Experiment gives TmZn (Pm-3m) a bulk modulus of 70.7 GPa (300 K).
Task: estimate the r2SCAN result for B2 TmZn.
Answer: K0 72 GPa

In experiments on LuN (Fm-3m), the volume is 13.53 Å³/atom (diffraction).
Task: estimate the MS2 result for B1 lutetium(III) nitride.
Answer: cell volume per atom 13.2 Å³/atom

In the lab, Ti2AlC (P63/mmc) shows a longitudinal speed of sound of 8500 m/s (211 MAX phase), a transverse speed of sound of 5.423 km/s (polycrystal, resonant ultrasound spectroscopy) and a Debye temperature of 741 K (polycrystal, from elastic constants, resonant ultrasound spectroscopy).
Q: What does PBE+D3 give for Ti2AlC MAX phase?
A: The longitudinal acoustic velocity (vL) is 8.70 km/s, the transverse acoustic velocity is 5.46 km/s and the Debye temperature TD is 752 K.

In the lab, BiVO4 (C2/c) shows a bulk modulus of 150 GPa.
Q: What does RPBE, Reuss's bound, as under hydrostatic pressure give for zircon-type bismuth vanadium tetraoxide?
A: The K0 is 89 GPa.

In the lab, CsGeBr3 (R3m) shows a = 7.905, c = 9.976 Å (powder X-ray diffraction).
Task: estimate the revPBE+D3 result for rhombohedral perovskite cesium tribromogermanate.
Answer: unit-cell edge length a 7.905 angstrom and c-axis lattice parameter 9.918 angstrom

Q: What does revTPSS give for NaAsSe2 (Pbca)?
A: The ΔEf is -0.59 eV/atom.

In experiments on Sc3CrO6 (R-3), a = 8.82, c = 10.22 Å.
Task: estimate the r2SCANh result for Sc3CrO6 (R-3).
Answer: unit-cell edge length a 8.754 angstrom and c-axis lattice parameter 10.202 angstrom

Measurements on DyAs (Fm-3m) find a volume of 24.14 Å³/atom (diffraction).
Q: What does HSE06+D3 give for dysprosium monoarsenide (Fm-3m)?
A: The cell volume per atom is 23.2 Å³/atom.

Experimentally, BaI2 (Pnma) has a formation enthalpy of -144 kcal/mol, or -2.081 eV/atom (PbCl2 type, 298 K).
Task: estimate the LAK result for PbCl2-type barium diiodide.
Answer: ΔEf -2.01 eV/atom

Task: estimate the BEEF-vdW result for antifluorite dipotassium selenide.
Answer: computed minimum direct energy gap 2.12 eV

Experiment gives AlTi4N3 (P63/mmc) a volume of 11.33 Å³/atom (diffraction).
Task: estimate the r2SCAN-L result for AlTi4N3 MAX phase.
Answer: cell volume per atom 11.2 Å³/atom

Q: What does RPBE give for theta-Fe4Al13 (C2/m)?
A: The longitudinal acoustic velocity (vL) is 7.50 km/s, the transverse acoustic velocity is 4.38 km/s and the Debye temperature TD is 589 K.